1. Rh2La2O7 in Fd-3m, double counting: following, bands: r2scan, kelvin: 600: r²SCAN+DMFT at 600 K relative change in resistivity for a tenfold reduction in the assumed scattering rate 35 %, κel (DMFT, PM phase, T = 600 K) 2.6 W/mK
2. CaN4 in P4/mbm: r2SCAN vF (rms) 3.30 10⁵ m/s
3. Na2N3Cl in R-3m: DD-r²SCANH offset of the lowest direct gap above the band gap computed with DD-r²SCANH 0.02 eV
4. Ba3SrGa3Al3O12Te in R3c: HSE06 calculated direct band gap 3.33 eV, calculated Eg^SOC 3.13 eV
5. LiBe2AlS4 in I-4: r2SCAN bulk elastic modulus 76 GPa
6. AlBeAsTe in R3m: r2SCAN shear modulus μ 43 GPa, elastic modulus (E) 106 GPa
7. SrZnGaSi5As2 in P-3m1: r2SCAN bulk elastic modulus 76 GPa
8. GaNi8Co7 in Pmm2: r2SCAN D_calc 9.18 g cm⁻³, energy relative to competing phases 21 meV/atom, cohesive energy per atom 4.64 eV/atom, total DOS at the Fermi energy 0.77 per eV per atom
9. VTi4B4C3 in P-3m1: r2SCAN magnetization M 0.00 μB per atom
10. nickel(II) oxide in Fm-3m, temperature: 300: Boltzmann equation in the hybrid HSE06 mean relative phonon linewidth at room temperature (BTE, HSE06) 1.52 %, coherence fraction κC/κL at room temperature (HSE06, BTE) 0.36 %
11. Cu3Mg2Li in P6_3/mmc: r2SCAN magnetization M 0.00 μB per atom
12. AlGa2LaN4 in P3_121: r2SCAN V/N 12.8 Å^3/atom
13. ScCuGe in P-62m, spin-orbit: if heavy: r2SCAN logarithmic average phonon frequency ω_log in r2SCAN, including any spin-orbit correction 19.7 meV, λ⟨ω²⟩ 61 meV²
14. Cr2SiO5 in I4_1/amd, temperature: 600: Boltzmann equation in r²SCAN (remark: without scattering by spins) r²SCAN-calculated mean κph at 600 K 12.1 W/mK, 600 K lattice thermal conductivity (LTC) in the lowest-κ direction from r2SCAN Boltzmann transport calculations 6.67 W/mK, highest-to-lowest directional ratio of lattice thermal conductivity κl at 600 K obtained by solving the BTE with r2SCAN force constants 2.23
15. AgKTe in P6_3/mmc: r²SCAN+rVV10 shear modulus μ 17 GPa, elastic modulus (E) 44 GPa
16. (01-11)-oriented A-lanthana surface: r2SCAN ionization energy 5.01 eV
17. beryllium silicon nitride in P-4m2: r2SCAN calculated band-gap energy 4.04 eV
18. SnHf7O16 in I-4m2: PBEsol high-frequency relative permittivity 5.19, min ω_opt(Γ) 81 cm-1, frequency of the highest optical mode at the Γ point (LO–TO splitting included) 725 cm-1, average frequency ω_avg of the polar lattice vibrations 114 cm-1
19. GaNiO3 in P-1: HSE06 (remark: without scattering by spins) a-axis lattice thermal conductivity at room temperature (BTE, HSE06) 14.51 W/mK, b-axis lattice thermal conductivity at room temperature (HSE06, phonon BTE) 13.54 W/mK, HSE06 lattice thermal conductivity κ_lat in the c direction at room temperature from the phonon Boltzmann equation 14.79 W/mK, orientation-averaged phonon thermal conductivity at room temperature excluding phonon-isotope scattering (BTE with the HSE06 hybrid functional) 13.75 W/mK, largest principal value of the lattice thermal conductivity tensor at room temperature (HSE06, phonon BTE) 15.73 W/mK
20. KNaPbCd3O6 in P3112: r2SCAN formation enthalpy -1.32 eV/atom
21. hexagonal lanthanum oxysulfide in P-3m1: r²SCAN+rVV10 V/N 19.7 Å^3/atom; vs experiment: volume 19.70 Å³/atom (diffraction)
22. (NO)(PF6) in P212121: r²SCAN+rVV10 formation enthalpy -2.14 eV/atom
23. (001)-oriented CuZrHf surface in I4mm: r2SCAN surface energy per unit area 1.74 J/m²
24. Ag2Ti in P6/mmm: G0W0@r²SCAN G0W0 electron lifetime at 2 eV 2.6 fs, λ_IMFP of electrons at an energy of 2 eV (G0W0) 0.9 nm, λ_IMFP of electrons at an energy of 5 eV (G0W0) 0.7 nm, G0W0 hole lifetime at 2 eV 3.3 fs, hot-hole inelastic mean free path λh at 2 eV from one-shot GW 2.7 nm